With SevenNet-0 (machine-learned potential), we obtain for MgSc2SiO6 (R3) (remark: without LO-TO splitting) an ω_max(Γ) of 698 cm⁻¹.
Calculations on FrScS2 (P63/mmc) (on the lattice of FrScSe2) with PET-MAD-S 1.6 (machine-learned potential) (remark: without LO-TO splitting) yield an ω_max(Γ) of 308 cm⁻¹.
Calculations on Ga₂Cd₂CaN₄ (Cm, No. 8) (on the lattice of CaMg2Ga2N4) with GGA-PBEsol (remark: without LO-TO splitting) yield an ω_max(Γ) of 773 cm⁻¹.
With GGA-PBEsol, we obtain for AuRb₄Cl₃ (Cmmm, No. 65) (remark: without LO-TO splitting) an ω_max(Γ) of 131 cm⁻¹.
Calculations on AlZnAgSc (F4̄3m, No. 216) (+3% biaxial strain in the (001) plane) with GGA-PBEsol (remark: without LO-TO splitting) yield an ω_max(Γ) of 256 cm⁻¹.
Calculations on ordered Hg₀.₂₅Mg₀.₇₅Te (Amm2, No. 38) with r2SCAN+D4 (remark: without LO-TO splitting) yield an ω_max(Γ) of 283 cm⁻¹.
With rev-vdW-DF2, we obtain for γ-InSe (R3m, No. 160) (remark: without LO-TO splitting) an ω_max(Γ) of 217 cm⁻¹. Measurements on it find a highest zone-centre phonon of 227 cm⁻¹ (gamma (layered), Raman).
Calculations on W₃Ge₄ (I4/mmm, No. 139) with GGA-PBEsol (remark: without LO-TO splitting) yield an ω_max(Γ) of 265 cm⁻¹.
Calculations on AgInS2O8 (C2/m) with SevenNet-0 (machine-learned potential) (remark: without LO-TO splitting) yield an ω_max(Γ) of 1172 cm⁻¹.
With GGA-PBEsol, we obtain for zinc-blende GaAs (F-43m) (+2.25% shear strain between [001] and [110]) (remark: without LO-TO splitting) an ω_max(Γ) of 265 cm⁻¹. Experiment gives unstrained GaAs (F-43m) a highest zone-centre phonon of 269.1 cm⁻¹ (polycrystal, 295 K, micro-Raman).
With HSE06+D3(BJ), we obtain for HfSSe (P3m1, No. 156) (at 1 GPa) (remark: without LO-TO splitting) an ω_max(Γ) of 343 cm⁻¹.
With r2SCAN+rVV10, we obtain for Fe2Ga2S5 (P-3m1) (-1.2% uniaxial strain along [11-20]) (remark: not the ground state; without LO-TO splitting) an ω_max(Γ) of 440 cm⁻¹.
With GGA-PBEsol, we obtain for Pb₃SiO₆ (R3̄, No. 148) (remark: without LO-TO splitting) an ω_max(Γ) of 670 cm⁻¹.
Calculations on CaKRbH₄ (I4mm, No. 107) (+1.8% shear strain between [001] and [100]) with r²SCAN (remark: without LO-TO splitting) yield an ω_max(Γ) of 1211 cm⁻¹.
With AM05, we obtain for cubic Laves phase Cr₂Nb (+1.5% biaxial strain in the (001) plane) (remark: without LO-TO splitting) an ω_max(Γ) of 406 cm⁻¹.
With GGA-PBEsol, we obtain for Zn₃PbSeTe₃ (Pmm2, No. 25) (remark: without LO-TO splitting) an ω_max(Γ) of 184 cm⁻¹.
With PET-MAD-S 1.6 (machine-learned potential), we obtain for TiSiC₂ (P4̄m2, No. 115) (remark: without LO-TO splitting) an ω_max(Γ) of 750 cm⁻¹.
Calculations on MoCr₂Nb₂Ta (Cmmm, No. 65) (+2.4% biaxial strain in the (010) plane) with GGA-PBEsol (remark: without LO-TO splitting) yield an ω_max(Γ) of 247 cm⁻¹.
With HSE, we obtain for ordered EuHf₀.₅Zr₀.₅P₂ (P2/m, No. 10) (remark: not the ground state; without LO-TO splitting) an ω_max(Γ) of 324 cm⁻¹.
With GGA-PBEsol, we obtain for AlAgCl₃Br (P1, No. 1) (remark: without LO-TO splitting) an ω_max(Γ) of 473 cm⁻¹.
Calculations on Sn₂ZnMnO₆ (R3, No. 146) with GGA-PBEsol (remark: without LO-TO splitting) yield an ω_max(Γ) of 576 cm⁻¹.
Calculations on BaLa2Se3 (P-3m1) (+2.4% shear strain between [11-20] and [0001]) with GGA-PBEsol (remark: without LO-TO splitting) yield an ω_max(Γ) of 190 cm⁻¹.
Calculations on TiHf₃CN₃ (Pm3̄m, No. 221) with MACE-MPA-0 (machine-learned potential) (remark: without LO-TO splitting) yield an ω_max(Γ) of 538 cm⁻¹.
Calculations on Zr2RuSi2 (Immm) (+1% uniaxial strain along [001], other dimensions held) with GGA-PBEsol (remark: without LO-TO splitting) yield an ω_max(Γ) of 443 cm⁻¹.